First-principles data

formula; space group; system; method; remark; result; expt.
triclinic C10H10AuN2S8; P-1, No. 2; -; TASK; -; computed smallest direct gap 0.346 eV; -
monoclinic C7H4Cl2Se; P2_1/m, No. 11; -; rVV10; -; "hole mass (harmonic mean over directions) 4.119 m_e; shear modulus (Hill average) 3.29 GPa; Young's modulus (Hill average) 9.13 GPa; Poisson's ratio (Hill average) 0.388"; -
tetragonal FeCo2PdNi4; P-4m2, No. 115; -; r²SCAN; -; formation energy -0.03 eV/atom; -
monoclinic CsK2Cr3Te6; C2/m, No. 12; ferromagnetic; r²SCAN; -; magnetic moment 0.75 μB/atom; -
Co2IrAl4; R-3m; on the lattice of Co2NiAl4; WC; -; density of states within about 0.2 eV of the Fermi level 0.560 states/eV per atom; -
tetragonal zinc selenate; I4_1/a, No. 88; -; r²SCAN+D3(BJ); -; median energy of the optical transitions 9.790 eV; -
cubic TiVFeCo; F-43m, No. 216; (001) in-plane biaxial strain of -1.6%; MACE-MPA-0 (machine-learned potential); -; volume 12.4 Å³/atom; -
tetragonal Pd2Pt2Al; I4/mmm, No. 139; +3% uniaxial strain parallel to [100]; MACE-MPA-0 (machine-learned potential); -; volume 15.1 Å³/atom; -
cubic Li3Ge; Fm-3m, No. 225; -; DFT-LDA; -; volume 14.1 Å³/atom; -
MnFe6Co; P4/mmm; +1.5% uniaxial strain along [001], other dimensions held; SevenNet-l3i5 (machine-learned potential); -; "energy relative to the unstrained cell 0.776 meV/atom; uniaxial stress, positive in tension 1.434 GPa"; -
cubic Sr2ZrTaO6; Fm-3m, No. 225; -0.5% uniaxial strain parallel to [110]; OFR2; -; density of states within about 0.2 eV of the Fermi level 0.197 states/eV per atom; -
orthorhombic MgGa2SnN4; Fmm2, No. 42; -; HSE; -; "lattice constant a 4.638 Å; lattice constant c 9.313 Å; density 5.611 g/cm³; mean distance to the nearest neighbour 1.990 Å"; -
Co3RuNi4Si4; P-1; +2% biaxial strain in the (100) plane, other dimensions held; GGA-PBEsol; -; "density of states within about 0.4 eV of the Fermi level 0.824 states/eV per atom; energy relative to the unstrained cell 13.82 meV/atom; mean in-plane stress, positive in tension 9.655 GPa"; -
Sc2Bi4O9; C2/m; -; MACE-MPA-0 (machine-learned potential); -; "shear modulus (Hill average) 13.99 GPa; Young's modulus (Hill average) 39.09 GPa; Poisson's ratio (Hill average) 0.398; longitudinal speed of sound in a polycrystal 3.410 km/s; transverse speed of sound in a polycrystal 1.406 km/s; elastic Debye temperature 185.2 K"; -
IrCo2PtAl4; R-3m; -; HISS; -; computed band gap 0.00 eV; -
monoclinic MgIn2Se2Te2; C2, No. 5; -3.6% (001) biaxial strain, out-of-plane dimension fixed; SevenNet-0 (machine-learned potential); -; "energy relative to the unstrained cell 19.02 meV/atom; mean in-plane stress, positive in tension -2.804 GPa"; -
CuGaSb; I4mm; -; r²SCAN+D3(BJ); -; formation energy 0.26 eV/atom; -
monoclinic CuNb13O33; C2/m, No. 12; -; r²SCAN; -; volume 14.2 Å³/atom; volume = 14.04 Å³/atom (294 K, diffraction)
tetragonal Cs2HfClBr5; I4mm, No. 107; -; vdW-DF3-opt1; doubtful; electron effective mass 1.50 m_e; -
MgZn3Se4; P-4m2; -; HSE; -; "computed smallest direct gap 2.599 eV; hole mass (harmonic mean over directions) 0.351 m_e"; -
trigonal YGaI; P-3m1, No. 164; -; r²SCAN+D3(BJ); -; formation energy -1.37 eV/atom; -
n-butane (C4H10); -; (001) in-plane biaxial strain of -1.2%; HSE06+D3; -; computed band gap 8.51 eV; -
trigonal Mn2Ga2Se5; P-3m1, No. 164; -; r²SCAN+rVV10; not the ground state; magnetic moment 1.11 μB/atom; -
cinnabar-type mercuric oxide; -; (10-10) in-plane biaxial strain of +0.75%; rev-vdW-DF2; -; volume 16.8 Å³/atom; unstrained HgO (Imm2): volume = 16.13 Å³/atom (diffraction)
cubic SrMn7O12; Im-3, No. 204; -; r²SCAN; -; volume 10.1 Å³/atom; -
rhombohedral PdRu6; R-3m, No. 166; -; r²SCAN; -; volume 13.7 Å³/atom; -
SrCd2N2; P-3m1; -; HSE; -; computed band gap 0.47 eV; -
Cs2CeI6; P-3m1; -; SG4; -; volume 45.6 Å³/atom; -
PbTaNO2; P4mm; on the lattice of CaTaNO2; HISS+SOC; -; electron effective mass 0.39 m_e; -
tetragonal TiNbCo4Ag2; P-4m2, No. 115; -; MACE-MPA-0 (machine-learned potential); -; volume 13.7 Å³/atom; -
monoclinic Cd2Zn6SeSTe6; Cm, No. 8; -; GGA-PBEsol; -; formation energy -0.45 eV/atom; -
trigonal VTi2Si3C6; P3m1, No. 156; -; OFR2; -; density of states within about 0.4 eV of the Fermi level 0.288 states/eV per atom; -